Simulation summary

| compound | space group | system | theory | remark | result | measured |
|---|---|---|---|---|---|---|
| RuWO5 | Amm2 | +1.5% biaxial strain in the (010) plane | r2SCAN meta-GGA | - | lattice constant a 3.796 Å; unit-cell parameter b 3.886 Å; c lattice constant 12.55 Å; calculated density 6.547 g/cm^3; average nearest-neighbour interatomic distance 1.893 Å; minimum distance from Ru to its nearest neighbors 1.898 Å | - |
| Cd2AsCl | P3m1 | (0001) plane strained biaxially by -2.4% | DFT (PBE) | - | lattice constant a 4.384 Å; c lattice constant 7.217 Å; calculated density 4.633 g/cm^3; average nearest-neighbour interatomic distance 2.617 Å; minimum distance from As to its nearest neighbors 2.553 Å; longest As–neighbour distance in the first coordination sphere 2.563 Å | - |
| OsCr3Li2O8 | R3m | - | PBE+U | - | lattice constant a 6.006 Å; c lattice constant 14.69 Å | - |
| cubic perovskite TiPbO3 | - | - | DFT (PBEsol) | - | lattice constant a 3.918 Å; calculated density 8.367 g/cm^3; average nearest-neighbour interatomic distance 2.121 Å; min. NN distance for Pb 2.771 Å | a = 3.96 Å (cubic perovskite); TiPbO3 (P4mm): density 7.96 g/cm³ |
| A15 PbNb3 | - | - | r2SCAN meta-GGA | - | lattice constant a 5.351 Å; calculated density 10.53 g/cm^3; average nearest-neighbour interatomic distance 2.754 Å | a = 5.27 Å (Cr3Si type) |
| MgHg2STe2 | Imm2 | -1% [100] uniaxial strain | DFT (PBEsol) | - | lattice constant a 4.422 Å; unit-cell parameter b 4.475 Å; c lattice constant 18.45 Å; calculated density 6.484 g/cm^3; average nearest-neighbour interatomic distance 2.656 Å; minimum distance from Hg to its nearest neighbors 2.621 Å | - |
| HfSn3F10 | Pmmm | 9 GPa | DFT (PBE) | - | lattice constant a 3.679 Å; unit-cell parameter b 6.559 Å; c lattice constant 7.396 Å; calculated density 6.742 g/cm^3; average nearest-neighbour interatomic distance 2.278 Å; minimum distance from Hf to its nearest neighbors 2.053 Å | - |
| NiFeSi | Pnma | - | DFT (PBE) | - | lattice constant a 5.489 Å; unit-cell parameter b 3.619 Å; c lattice constant 6.850 Å | a = 5.007 Å (powder, Guinier X-ray diffraction, on the paper's own axes) |
| hcp Ti | - | 8 GPa | DFT (PBEsol) | - | lattice constant a 2.837 Å; c lattice constant 4.490 Å; calculated density 5.078 g/cm^3; average nearest-neighbour interatomic distance 2.779 Å; minimum distance from Ti to its nearest neighbors 2.779 Å; longest Ti–neighbour distance in the first coordination sphere 2.837 Å | Ti (P63/mmc) at ambient pressure: density 4.5 g/cm³ (wire); Ti (α, P63/mmc) at ambient pressure: a = 2.95 Å (298 K) |
| PAsO4 | Pnma | -1% biaxial strain in the (100) plane | r2SCAN+D3(BJ) | - | lattice constant a 8.376 Å; unit-cell parameter b 4.984 Å; c lattice constant 7.045 Å; calculated density 3.837 g/cm^3; average nearest-neighbour interatomic distance 1.574 Å; minimum distance from P to its nearest neighbors 1.479 Å | PAsO4 (Pnma): a = 8.431, b = 5.023, c = 7.204 Å (diffraction, on the paper's own axes) |
| rock-salt VC | Fm-3m | - | r2SCAN meta-GGA | - | lattice constant a 4.148 Å; calculated density 5.858 g/cm^3; average nearest-neighbour interatomic distance 2.074 Å; minimum distance from C to its nearest neighbors 2.074 Å; longest C–neighbour distance in the first coordination sphere 2.074 Å | a = 4.182 Å (293 K), density 5.8 g/cm³ |
| SnZnHf4 | C2/m | - | DFT (PBEsol) | - | lattice constant a 10.63 Å; unit-cell parameter b 3.644 Å; c lattice constant 6.574 Å; calculated density 12.29 g/cm^3; average nearest-neighbour interatomic distance 2.912 Å; lattice parameter β (conventional cell) 107.7 degrees | - |
| ZnSiO3 | Ibam | -1% [010] uniaxial strain | DFT (PBEsol) | - | lattice constant a 9.435 Å; unit-cell parameter b 10.81 Å; c lattice constant 5.507 Å; calculated density 3.346 g/cm^3; average nearest-neighbour interatomic distance 1.691 Å; minimum distance from O to its nearest neighbors 1.628 Å | unstrained ZnSiO3 (amorphous): density 3.86 g/cm³ (glass) |
| WCrSe4 | P-6m2 | - | rev-vdW-DF2 | - | lattice constant a 3.254 Å; c lattice constant 12.91 Å; calculated density 7.736 g/cm^3; average nearest-neighbour interatomic distance 2.489 Å; minimum distance from Cr to its nearest neighbors 2.439 Å; longest Cr–neighbour distance in the first coordination sphere 2.439 Å | - |
| VSrKO4 | Pnma | (100) plane strained biaxially by -1.5% | DFT (PBE) | - | lattice constant a 7.602 Å; unit-cell parameter b 5.840 Å; c lattice constant 9.928 Å; calculated density 3.642 g/cm^3; average nearest-neighbour interatomic distance 1.968 Å; minimum distance from Sr to its nearest neighbors 2.556 Å | VSrKO4 (Pnma): a = 7.4, b = 5.812, c = 9.961 Å (diffraction, on the paper's own axes) |
| HfO2 | Pca21 | +0.8% uniaxial strain along [010] | DFT (PBEsol) | - | lattice constant a 5.192 Å; unit-cell parameter b 5.038 Å; c lattice constant 5.011 Å; calculated density 10.67 g/cm^3; average nearest-neighbour interatomic distance 2.059 Å; minimum distance from Hf to its nearest neighbors 2.032 Å | unstrained HfO2 (tetragonal, P42/nmc): density 10 g/cm³ (high-temperature form) |
| ReMoW2S8 | Pmm2 | -0.75% [100] uniaxial strain | PBE+D3(BJ) | - | lattice constant a 3.115 Å; unit-cell parameter b 12.13 Å; c lattice constant 5.469 Å; calculated density 7.281 g/cm^3; average nearest-neighbour interatomic distance 2.393 Å; minimum distance from Re to its nearest neighbors 2.369 Å | - |
| RuIrCo | P3m1 | -2.25% biaxial strain in the (0001) plane | DFT (PBEsol) | - | lattice constant a 2.584 Å; c lattice constant 6.390 Å; calculated density 15.83 g/cm^3; average nearest-neighbour interatomic distance 2.548 Å; minimum distance from Ir to its nearest neighbors 2.584 Å; longest Ir–neighbour distance in the first coordination sphere 2.684 Å | - |
| double perovskite La2CrFeO6 | R-3 | - | DFT (PBE) | not the ground state | lattice constant a 5.609 Å; c lattice constant 13.40 Å; calculated density 6.573 g/cm^3; average nearest-neighbour interatomic distance 2.074 Å; minimum distance from Fe to its nearest neighbors 2.027 Å; longest Fe–neighbour distance in the first coordination sphere 2.027 Å | - |
| VW4N5 | I4/m | 1.5 GPa | DFT (PBEsol) | - | lattice constant a 6.839 Å; c lattice constant 4.223 Å; calculated density 14.40 g/cm^3; average nearest-neighbour interatomic distance 2.098 Å; minimum distance from W to its nearest neighbors 2.132 Å; longest W–neighbour distance in the first coordination sphere 2.309 Å | - |
| rock-salt PbSe | - | - | DFT (PBEsol) | - | lattice constant a 6.094 Å; calculated density 8.399 g/cm^3; average nearest-neighbour interatomic distance 3.047 Å | a = 6.124 Å, density 8.1 g/cm³ (clausthalite, cubic, single crystal) |
| PbRbCl3 | Pm-3m | 2 GPa | DFT-LDA | - | lattice constant a 5.388 Å; calculated density 4.236 g/cm^3; average nearest-neighbour interatomic distance 2.917 Å; Cl-site bond length averaged over the 2 nearest neighbours 2.694 Å | - |
| SiZr2GeO8 | Pmm2 | - | PBE+D3(BJ) | - | lattice constant a 3.197 Å; unit-cell parameter b 3.590 Å; c lattice constant 11.11 Å; calculated density 5.356 g/cm^3; average nearest-neighbour interatomic distance 1.913 Å; minimum distance from Zr to its nearest neighbors 1.955 Å | - |
| Cs2TlNiF6 | Fm-3m | - | PBE+U | - | lattice constant a 9.006 Å | - |
| AlGaBN3 | P3m1 | 12 GPa | DFT (PBE) | - | lattice constant a 2.938 Å; c lattice constant 7.219 Å; calculated density 4.600 g/cm^3; average nearest-neighbour interatomic distance 1.713 Å; minimum distance from Al to its nearest neighbors 1.828 Å; longest Al–neighbour distance in the first coordination sphere 1.862 Å | - |
| cubic LaTiO3 | Pm-3m | - | DFT (PBEsol) | - | lattice constant a 3.907 Å; calculated density 6.537 g/cm^3; average nearest-neighbour interatomic distance 2.115 Å | a = 3.92 Å (diffraction) |
| ZrO2 | P4_2/nmc | (110) plane strained biaxially by -3.6% | DFT (PBE) | - | lattice constant a 3.585 Å; c lattice constant 5.090 Å; calculated density 6.262 g/cm^3; average nearest-neighbour interatomic distance 2.079 Å; minimum distance from O to its nearest neighbors 2.079 Å; longest O–neighbour distance in the first coordination sphere 2.079 Å | unstrained ZrO2 (P42/nmc): a = 3.592, c = 5.179 Å (diffraction); unstrained ZrO2 (tetragonal, P42/nmc): density 6.1 g/cm³ (theoretical density) |
| In3Te2S | P-3m1 | - | r2SCAN meta-GGA | - | lattice constant a 4.273 Å; c lattice constant 10.50 Å; calculated density 6.317 g/cm^3; average nearest-neighbour interatomic distance 2.961 Å | - |
| Co6GdSi6 | P6/mmm | - | PBE+U | - | lattice constant a 4.959 Å; c lattice constant 7.625 Å | - |
| Ni2PtCoSi4 | P2_1/m | (001) plane strained biaxially by -1.6% | DFT (PBE) | - | lattice constant a 5.158 Å; unit-cell parameter b 3.327 Å; c lattice constant 11.83 Å; calculated density 7.914 g/cm^3; average nearest-neighbour interatomic distance 2.306 Å; minimum distance from Co to its nearest neighbors 2.292 Å | - |
| WFe | Cmmm | -1% uniaxial strain along [001] | DFT (PBEsol) | - | lattice constant a 3.147 Å; unit-cell parameter b 4.185 Å; c lattice constant 4.039 Å; calculated density 14.96 g/cm^3; average nearest-neighbour interatomic distance 2.560 Å; minimum distance from Fe to its nearest neighbors 2.560 Å | - |
| AlGaIn2O6 | Cm | - | DFT (PBEsol) | - | lattice constant a 12.93 Å; unit-cell parameter b 3.202 Å; c lattice constant 5.971 Å; calculated density 5.790 g/cm^3; average nearest-neighbour interatomic distance 1.873 Å; lattice parameter β (conventional cell) 101.4 degrees | - |